| Formula | Space group | System | experimental value | Method | Remark | Result |
|---|---|---|---|---|---|---|
| β-lithium aluminide | No. 227 | -2% uniaxial strain along [110] | - | PBEsol | - | mean density of states in a window of roughly ±0.2 eV centred on EF 0.179 states/eV per atom; average Fermi velocity 5.572 10⁵ m/s; Drude plasma energy ħω_p averaged over directions 3.064 eV; product of resistivity and electron mean free path, averaged over directions 32.23 10⁻¹⁶ Ω m²; E_strained − E_unstrained 1.571 meV/atom; tension-positive uniaxial stress -1.875 GPa |
| common salt | - | - | band gap = 8.6 eV (298 K) | HSE06+D3(BJ) | - | theoretical VBM–CBM gap 6.56 eV |
| GaBP2 | No. 115 | - | - | GLLB-SC | - | directional harmonic mean hole mass ⟨1/mh*⟩⁻¹ 0.259 m0 |
| GaScYN3 | No. 156 | - | - | LAK | - | CBM effective mass 0.41 m0 |
| Na2PtH4 | I4/mmm | - | - | PBE | - | theoretical direct band gap 2.147 eV |
| spinel dimagnesium silicate | - | - | Mg2SiO4 (forsterite, Pnma): band gap = 8.4 eV (single crystal) | LDA+U | - | theoretical VBM–CBM gap 5.31 eV |
| trinickel silicide | No. 221 | +1.6% uniaxial strain along [111] | - | PBEsol | without LO-TO splitting | highest Γ-point phonon frequency 336 cm-1 |
| tantalum trialuminide | No. 139 | on the lattice of VAl3 | - | TPSS | - | mean density of states in a window of roughly ±0.2 eV centred on EF 0.133 states/eV per atom |
| BiFeV | No. 216 | on the lattice of VFeSb | - | LDA | - | maximum site-projected spin moment 0.000 μB |
| Y2Si | No. 166 | - | - | PBE | - | cell volume per atom 29.8 Å³/atom |
| AlIrTi | No. 107 | - | - | PBEsol | - | product of resistivity and electron mean free path, averaged over directions 14.79 10⁻¹⁶ Ω m²; ρ0λ within the basal plane 15.33 10⁻¹⁶ Ω m²; ρ0λ along c 13.83 10⁻¹⁶ Ω m²; Voigt-Reuss-Hill Poisson ratio ν_VRH 0.303; vL (polycrystal) 5.311 km/s; vt (polycrystal) 2.824 km/s |
| cubic tripotassium antimonide | - | - | band gap = 1.4 eV (cubic, p-type photocathode) | HSE06@PBE | - | theoretical VBM–CBM gap 1.45 eV |
| AlNaSi | No. 129 | +1% biaxial strain in the (001) plane | unstrained AlNaSi (anti-PbFCl type, tetragonal, P4/nmm): a = 4.122, c = 7.363 Å (XRD) | PBEsol | - | lattice parameter a 4.147 Å; cell length c 7.259 Å; ρ_calc 2.076 g/cc; mean distance to the closest neighbouring atom 2.749 Å; minimum first-shell distance around Na 3.108 Å; first-shell Na bond distance (max.) 3.544 Å |
| B1 rubidium hydride | - | - | - | PBE+D4 | - | CBM effective mass 0.48 m0 |
| alpha-titanium | - | - | band gap = 0 eV (a metal, no gap) | WC | - | theoretical VBM–CBM gap 0.00 eV |
| CsCl-type rubidium bromide | No. 221 | - | RbBr (Fm-3m): band gap = 7.7 eV (single crystal) | PBE0 | - | theoretical direct band gap 6.168 eV |